First-principles data

- Nb2W2SSe7 (Pm), +1% biaxial strain in the (001) plane: PBE+D3(BJ) lattice parameter a 5.835 Å, b lattice parameter 3.372 Å, c-axis length 12.49 Å, ρ_calc 7.688 g cm⁻³, average nearest-neighbor distance 2.518 Å, minimum first-shell distance around Se 2.534 Å
- molybdenum trioxide (MoO3), ultrathin sheet, uniaxial ΔL/L_0 = +1% along the in-plane direction orthogonal to a shortest lattice vector: DFT (r2SCAN) calculated minimum direct band gap 3.297 eV
- lead metaniobate (PbNb2O6) (R3), under biaxial strain of +1% in the (0001) plane: DFT-PBE calculated minimum direct band gap 2.711 eV
- bcc iron: PW91 electronic DOS in a window of about ±0.2 eV centered on the Fermi energy 0.940 states/eV per atom, ⟨v_F⟩ 4.229 10⁵ m/s, DOS spin polarization near E_F 44.08 %, largest atomic spin magnetic moment 2.131 Bohr magnetons [lab value: ordered moment = 2.2 μB (for Fe, neutron scattering)]
- Pt3NiAl4 (R3), -2.4% biaxial strain in the (0001) plane: MACE-MPA-0 (machine-learned potential) strain-induced change in total energy 16.74 meV per atom, average in-plane normal stress (+ tensile, − compressive) -8.088 GPa
- Co3NiSi8 (Cmmm), under uniaxial strain of +2% in the [010] direction: DFT-PBEsol first-shell Co bond distance (max.) 2.312 Å, mean lateral strain ε_lat -0.733 %
- hexaiododisilane (SiI3) (C2/m): SevenNet-l3i5+D3(BJ) (machine-learned potential) cell volume per atom 40.4 A^3/atom [lab value: SiI3 (R-3): volume = 40.90 Å³/atom (173 K, diffraction)]
- FePt3 (P4/mmm), +1.5% biaxial strain in the (001) plane: DFT-PBEsol cell volume per atom 14.5 A^3/atom [lab value: unstrained FePt3 (Pm-3m): volume = 14.42 Å³/atom (diffraction)]